AuBa2P (R-3m, #166), (11-20) face, film thickness 13.9 Å by DFT-HSE06 -> E_surf 0.56 J m-2
Cu2SrSe2 (P-3m1, #164) by DFT-PBEsol -> hole effective mass mh* harmonically averaged over directions 0.183 m0
Sc4Ir3 (R-3m), (0001) surface, 14.6 Å film by r²SCAN+SOC -> work function 2.88 eV
delafossite silver aluminate (R-3m, #166) by AM05 -> calculated widest DOS gap near the Fermi level EF 1.482 eV, calculated energy gap between occupied and unoccupied states 1.482 eV [experimental value: band gap = 3.2 eV (3-layer polytype, powder, diffuse reflectance)]